Simulation summary

r²SCAN+rVV10 predicts that the (310) surface of Ta4W in I4/m has a surface energy γ of 3.11 J/m2. r2SCAN gives the (001) surface of BaInGeF in No. 129 a surface energy γ of 0.71 J/m2. an independent-particle absorption spectrum (r²SCAN, shifted to G0W0's gap) gives GeSi3 in I-42d a calculated offset of the absorption edge above E_g of 1.50 eV, an optical anisotropy Δn (589 nm) of 0.004 and an index of refraction n for 589 nm light of 3.78. r2SCAN gives MgCdZn₂S₄ in No. 121 a largest eigenvalue of κ_lat (r2SCAN, phonon BTE, T = 300 K) of 11.44 W m⁻¹ K⁻¹. r2SCAN gives Heusler Co2FeIn in Fm-3m a V/N of 13.1 A^3/atom. In experiments on Co2FeIn (Fm-3m), the volume is 11.67 Å³/atom (diffraction). r2SCAN gives Cd₂MnTe₃ in No. 156 an E_form of -0.57 eV atom⁻¹. r2SCAN predicts that ScNiSi in No. 62 has a theoretical density of 4.95 g/cm^3, an energy relative to competing phases of -45 meV per atom, an atomization energy per atom of 5.36 eV atom⁻¹ and a DOS at the Fermi level of 0.43 per eV per atom. HSE06 gives AgMg₂InS₄ in No. 31 a calculated band gap of 2.90 eV. G0W0@r²SCAN gives InGaS₃ in No. 169 a G0W0 onset of fast impact ionisation for electrons of 6.95 eV, a one-shot GW band gap adopted for the impact-ionization rate calculation of 3.54 eV, a G0W0 onset of fast hole-initiated impact ionisation of 4.5 eV and a G0W0 electron lifetime at 15 eV above the CBM of 0.60 fs. In the lab, it shows a band gap of 2.73 eV (imaging spectroscopic ellipsometry). r²SCAN+rVV10 gives the (101) surface of Ga₄GeSb₂Se in No. 121 a surface energy γ of 0.74 J/m2. r2SCAN gives the (310) surface of Nb₅SiB₂ in No. 140 a work function of 4.19 eV. r²SCAN+rVV10 predicts that RbCu₄Se₃ in No. 123 has a net magnetization of 0.00 μB per atom.